Calculated properties

We ran r²SCAN on Mg3Zn3As4 in P-42m (on the lattice of Cd3Zn3As4) and found that its calculated smallest direct gap is 0.346 eV.
We ran GGA-PBEsol on Ge3Si2C3 in Pm (biaxially strained by +0.8% in the (100) plane) and found that its volume is 14 Å^3/atom.
We ran r²SCAN on ordered In0.75Sc0.25N in Pm and found that its mean distance between the scandium site and the 4 closest atoms is 2.111 Å.
When θ-alumina (biaxially strained by +4.5% in the (001) plane) is calculated with GGA-PBE, the conduction-band effective mass is 0.34 mₑ.
We ran DFT-LDA on ordered Hf0.5Ti0.5NbCN in P3m1 (-1% [11-20] uniaxial strain) and found that its average DOS within approximately ±0.2 eV of the Fermi level is 0.239 states/eV per atom, its E_strain is 1.779 meV atom⁻¹ and its uniaxial stress (tension positive) is -5.145 GPa.
We ran r²SCAN on In2Ga2Al3P7 in I-4m2 (remark: doubtful) and found that its conduction-band effective mass is 0.35 mₑ.
We ran GGA-PBEsol on Cs2Pb2Br3I3 in Pmmm and found that its K0 is 19 GPa.
We ran GGA-PBEsol on a freestanding sheet of V3S2Se4 and found that its net magnetization is 0.2 Bohr magnetons per atom.
When ordered Mg0.4Zn0.6S in R3m is calculated with HSE06+D3(BJ)-ATM, the calculated smallest direct gap is 3.622 eV.
When wurtzite SiGe in P63mc (-2.4% uniaxial strain along [0001]) is calculated with MACE-MPA-0 (machine-learned potential) (remark: without LO-TO splitting), the highest phonon wavenumber at q = 0 (without LO–TO splitting) is 328 cm-1. Experimentally, Si0.5Ge0.5 (diamond-type random alloy, Fd-3m) has a highest zone-centre phonon of 490 cm⁻¹ (film, 300 K, Raman scattering).
We ran GGA-PBE on LaGdO3 in P3m1 (-1% biaxial strain in the (0001) plane) and found that its calculated band gap is 3.2 eV.
We ran PBE+D3(BJ) on ordered HfS1.5Se0.5 in Cm (lattice parameters set to Mo2S3Se values) and found that its mean nearest-neighbour (NN) spacing is 2.462 Å and its mean distance between the hafnium site and the 6 closest atoms is 2.513 Å.
We ran HSE06@PBE on HfSiC2 in P63mc (biaxially strained by +1% in the (0001) plane) and found that its calculated band gap is 1.9 eV.
We ran r²SCAN on ordered In0.5Al0.5P0.5As0.5 in R3m (biaxially strained by -1% in the (0001) plane) and found that its calculated band gap is 1.2 eV.
When zirconium silicate in P-4m2 is calculated with GGA-PBE, the volume is 11 Å^3/atom. Experimentally, ZrSiO4 (I41/amd) has a volume of 10.91 Å³/atom (diffraction).
We ran GGA-PBE on TaNbC2 in P-6 and found that its average DOS within approximately ±0.4 eV of the Fermi level is 0.514 states/eV per atom.